When cubic CeHf₃O₈ (#221) is calculated with PBEsol, the density ρ is 9.969 g/cc, the average nearest-neighbor distance is 2.201 Å, the lattice parameter a is 5.115 Å, the mean Ce–neighbor distance (8 nearest neighbors) is 2.282 Å and the mean Hf–neighbor distance (8 nearest neighbors) is 2.194 Å.
In experiments on PdSn4 (Ccce), a = 6.442, b = 11.445, c = 6.389 Å (diffraction, on the paper's own axes). We ran PBE on orthorhombic PdSn₄ (#68) and found that its density ρ is 7.782 g/cc, its average nearest-neighbor distance is 2.829 Å, its lattice parameter a is 6.545 Å, its cell parameter along the b axis is 11.72 Å, its c-axis lattice parameter is 6.467 Å and its mean Pd–neighbor distance (8 nearest neighbors) is 2.832 Å.
We ran PBEsol on FeW3Co2Ni2 (Cmm2) and found that its density ρ is 14.27 g/cc, its average nearest-neighbor distance is 2.541 Å, its lattice parameter a is 5.196 Å, its cell parameter along the b axis is 7.309 Å, its c-axis lattice parameter is 5.165 Å and its mean W–neighbor distance (12 nearest neighbors) is 2.591 Å.
When Al3BP4 (P-43m) is calculated with PBEsol, the density ρ is 2.491 g/cc, the average nearest-neighbor distance is 2.160 Å, the lattice parameter a is 5.238 Å, the mean Al–neighbor distance (4 nearest neighbors) is 2.352 Å and the mean B–neighbor distance (4 nearest neighbors) is 2.045 Å.
When monoclinic In₄AlGaAs₆ (#8) is calculated with PBEsol, the density ρ is 5.306 g/cc, the average nearest-neighbor distance is 2.514 Å, the lattice parameter a is 7.283 Å, the cell parameter along the b axis is 12.60 Å, the c-axis lattice parameter is 7.282 Å and the angle β between the conventional lattice vectors a and c is 109.6 degrees.
When Ta4Nb4SiCN4 (C222) is calculated with PBEsol, the density ρ is 11.06 g/cc, the average nearest-neighbor distance is 2.138 Å, the lattice parameter a is 6.306 Å, the cell parameter along the b axis is 8.855 Å, the c-axis lattice parameter is 6.409 Å and the mean C–neighbor distance (6 nearest neighbors) is 2.140 Å.
When tetragonal Sr₂HfZrO₆ (#87) is calculated with PBE, the density ρ is 6.391 g/cc, the average nearest-neighbor distance is 2.197 Å, the lattice parameter a is 5.797 Å, the c-axis lattice parameter is 8.364 Å, the mean Zr–neighbor distance (6 nearest neighbors) is 2.105 Å and the mean Hf–neighbor distance (6 nearest neighbors) is 2.086 Å.
We ran PBEsol on orthorhombic BaSr₃BiSb (#44) and found that its density ρ is 5.305 g/cc, its average nearest-neighbor distance is 3.381 Å, its lattice parameter a is 4.991 Å, its cell parameter along the b axis is 5.079 Å, its c-axis lattice parameter is 18.05 Å and its mean Ba–neighbor distance (5 nearest neighbors) is 3.541 Å.
We ran PBE on GeCSi6 (Cm) and found that its density ρ is 2.895 g/cc, its average nearest-neighbor distance is 2.155 Å, its lattice parameter a is 12.29 Å, its cell parameter along the b axis is 3.722 Å, its c-axis lattice parameter is 6.449 Å and its angle β between the conventional lattice vectors a and c is 100.0 degrees.
We ran PBE on tetragonal HfZrSiGeO₈ (#119) and found that its density ρ is 5.934 g/cc, its average nearest-neighbor distance is 1.783 Å, its lattice parameter a is 6.719 Å, its c-axis lattice parameter is 6.179 Å and its mean Si–neighbor distance (4 nearest neighbors) is 1.656 Å.
We ran rVV10 on monoclinic Zr₂SnMoTe₈ (#10) (remark: not the ground state) and found that its density ρ is 6.255 g/cc, its average nearest-neighbor distance is 2.871 Å, its lattice parameter a is 7.277 Å, its cell parameter along the b axis is 3.884 Å, its c-axis lattice parameter is 13.56 Å and its angle β between the conventional lattice vectors a and c is 100.9 degrees.
When orthorhombic TaTi₃O₈ (#47) is calculated with r2SCAN, the density ρ is 5.770 g/cc, the average nearest-neighbor distance is 1.980 Å, the lattice parameter a is 2.992 Å, the cell parameter along the b axis is 6.574 Å, the c-axis lattice parameter is 6.623 Å and the mean Ti–neighbor distance (6 nearest neighbors) is 1.987 Å.
When trigonal Si₃GeO₈ (#156) is calculated with PBE, the density ρ is 2.158 g/cc, the average nearest-neighbor distance is 1.624 Å, the lattice parameter a is 5.366 Å, the c-axis lattice parameter is 8.790 Å, the mean Si–neighbor distance (4 nearest neighbors) is 1.621 Å and the mean Ge–neighbor distance (4 nearest neighbors) is 1.718 Å.
We ran LDA on monoclinic VRu₂IrO₈ (#6) and found that its density ρ is 7.966 g/cc, its average nearest-neighbor distance is 1.902 Å, its lattice parameter a is 4.437 Å, its cell parameter along the b axis is 3.031 Å, its c-axis lattice parameter is 8.886 Å and its angle β between the conventional lattice vectors a and c is 90.16 degrees.
We ran PBEsol on tetragonal Ta₂NbVSe₁₆ (#97) and found that its density ρ is 6.782 g/cc, its average nearest-neighbor distance is 2.555 Å, its lattice parameter a is 8.263 Å, its c-axis lattice parameter is 12.69 Å, its mean Nb–neighbor distance (8 nearest neighbors) is 2.672 Å and its mean V–neighbor distance (8 nearest neighbors) is 2.574 Å.
When monoclinic K₄Sn₃Si₉P₁₂ (#6) is calculated with PBE, the density ρ is 2.688 g/cc, the average nearest-neighbor distance is 2.461 Å, the lattice parameter a is 9.844 Å, the cell parameter along the b axis is 3.666 Å, the c-axis lattice parameter is 19.46 Å and the angle β between the conventional lattice vectors a and c is 90.72 degrees.
We ran PBE on orthorhombic BaSrZr₂O₆ (#31) and found that its density ρ is 5.706 g/cc, its average nearest-neighbor distance is 2.218 Å, its lattice parameter a is 8.344 Å, its cell parameter along the b axis is 5.928 Å, its c-axis lattice parameter is 5.923 Å and its mean Sr–neighbor distance (8 nearest neighbors) is 2.789 Å.
We ran PBEsol on orthorhombic Sc₃CdAg₂Sn₃ (#38) and found that its density ρ is 7.143 g/cc, its average nearest-neighbor distance is 2.819 Å, its lattice parameter a is 4.339 Å, its cell parameter along the b axis is 12.22 Å, its c-axis lattice parameter is 7.181 Å and its mean Ag–neighbor distance (12 nearest neighbors) is 3.089 Å.
When hexagonal CaHgAs (#189) is calculated with PBE, the density ρ is 6.988 g/cc, the average nearest-neighbor distance is 2.997 Å, the lattice parameter a is 7.785 Å, the c-axis lattice parameter is 4.286 Å and the mean As–neighbor distance (9 nearest neighbors) is 3.073 Å.
We ran PBE on orthorhombic Ti₄FeCo₅Ga₂ (#38) and found that its density ρ is 7.281 g/cc, its average nearest-neighbor distance is 2.457 Å, its lattice parameter a is 7.610 Å, its cell parameter along the b axis is 4.881 Å, its c-axis lattice parameter is 8.368 Å and its mean Fe–neighbor distance (12 nearest neighbors) is 2.617 Å.
We ran PBEsol on CaZn4Cu (Cmmm) and found that its density ρ is 6.196 g/cc, its average nearest-neighbor distance is 2.620 Å, its lattice parameter a is 5.265 Å, its cell parameter along the b axis is 8.956 Å, its c-axis lattice parameter is 4.150 Å and its mean Cu–neighbor distance (6 nearest neighbors) is 2.543 Å.
We ran PBEsol on rhombohedral Sc₃AlGa₄O₁₂ (#146) and found that its density ρ is 5.120 g/cc, its average nearest-neighbor distance is 1.945 Å, its lattice parameter a is 5.102 Å, its c-axis lattice parameter is 27.30 Å, its mean Al–neighbor distance (6 nearest neighbors) is 1.960 Å and its mean Sc–neighbor distance (6 nearest neighbors) is 2.108 Å.
Experimentally, K (Im-3m) has a density of 0.87 g/cm³ (288 to 293 K). We ran r2SCAN on cubic potassium metal (#229) and found that its density ρ is 0.850 g/cc.
When hexagonal Ni₆AsP₂ (#174) is calculated with PBEsol, the density ρ is 8.048 g/cc, the average nearest-neighbor distance is 2.271 Å, the lattice parameter a is 5.900 Å, the c-axis lattice parameter is 3.348 Å, the mean P–neighbor distance (9 nearest neighbors) is 2.293 Å and the mean As–neighbor distance (9 nearest neighbors) is 2.474 Å.